At the r²SCAN level, a Hf(Ti) center in TiPtCu₄ (F4̄3m, #216) (1 in 4) shows a lattice constant a of 6.747 Å, a mean distance from the doped site to its 16 nearest neighbours of 2.847 Å and a change in volume per atom of 1.199 %. In experiments on AlN (P63mc), a = 3.11, c = 4.965 Å (cph) and the density is 3.23 g/cm³ (298 K). At the r²SCAN level, wurtzite aluminum nitride shows a lattice constant a of 3.105 Å, a lattice constant c of 4.975 Å, a density of 3.277 g/cm³, a mean distance to the nearest neighbour of 1.887 Å and a mean distance from N to its 4 nearest neighbours of 1.890 Å. At the r²SCAN level, Hf2Zr5C7 (R-3m) shows a lattice constant a of 3.317 Å and a lattice constant c of 56.89 Å. At the GGA-PBEsol level, Ge₄SeS₃ (Pm, #6) shows a lattice constant a of 3.866 Å, a lattice constant b of 3.808 Å, a lattice constant c of 10.83 Å, a density of 4.853 g/cm³, a mean distance to the nearest neighbour of 2.546 Å and a mean distance from S to its 6 nearest neighbours of 2.711 Å. In the lab, K2Hg2SO3Cl4 (P21/m) shows a = 9.532, b = 5.959, c = 10.176 Å (on the paper's own axes). At the HSE level, K₂Hg₂SO₃Cl₄ (P2₁/m, #11) shows a lattice constant a of 9.762 Å, a lattice constant b of 6.088 Å and a lattice constant c of 10.36 Å. According to r²SCAN, Hf₂WAl₃ (R3̄m, #166) has a lattice constant a of 5.258 Å, a lattice constant c of 13.10 Å, a density of 9.875 g/cm³, a mean distance to the nearest neighbour of 2.783 Å and a mean distance from Al to its 6 nearest neighbours of 2.639 Å. According to r²SCAN, CaVGe₃ (P6₃/mmc, #194) has a lattice constant a of 6.151 Å, a lattice constant c of 5.682 Å, a density of 5.510 g/cm³, a mean distance to the nearest neighbour of 2.632 Å and a shortest distance between two atoms of 2.518 Å. At the r²SCAN+rVV10 level, TiMo₃Se₂Te₆ (P3m1, #156) shows a lattice constant a of 3.533 Å and a lattice constant c of 27.69 Å. At the GGA-PBEsol level, an Ir(Pt) center (site 4 of 4) in Fe₃Pt₅ (P2/m, #10) (1 in 20) shows a lattice constant a of 5.376 Å, a lattice constant b of 3.818 Å, a lattice constant c of 5.390 Å, a mean distance from the doped site to its 12 nearest neighbours of 2.678 Å and a change in volume per atom of -0.346 %. At the r²SCAN level, BaOsF₆ (R3̄m, #166) shows a lattice constant a of 7.544 Å and a lattice constant c of 7.194 Å. According to r²SCAN, Hf₂TaAu (P4/mmm, #123) has a lattice constant a of 3.343 Å and a lattice constant c of 7.005 Å. At the r²SCAN level, a Mg(In) center (site 2 of 6) in In₆AlP₇ (R3m, #160) (1 in 18) shows a lattice constant a of 4.127 Å, a lattice constant c of 70.89 Å, a mean distance from the doped site to its 4 nearest neighbours of 2.517 Å and a change in volume per atom of -0.303 %. According to r²SCAN+D3(BJ), CdSb₂Se₄ (C2/m, #12) has a lattice constant a of 13.50 Å and a lattice constant b of 4.023 Å. According to r²SCAN, a Se(S) center (next to 2 La, 3 Tl and 1 Y) in LaYTl₂S₄ (P2/m, #10) (1 in 16) has a lattice constant a of 7.208 Å, a lattice constant b of 4.155 Å, a lattice constant c of 7.856 Å, a mean distance from the doped site to its 6 nearest neighbours of 3.095 Å and a change in volume per atom of 0.679 %. At the r²SCAN level, an In(Si) center in zinc silicate-II (1 in 4) shows a lattice constant a of 7.057 Å, a lattice constant c of 6.711 Å, a mean distance from the doped site to its 4 nearest neighbours of 2.038 Å and a change in volume per atom of 5.038 %. According to r²SCAN+D3(BJ), ZrSeTe (Cm, #8) has a lattice constant a of 14.73 Å, a lattice constant b of 3.881 Å and a lattice constant c of 13.48 Å.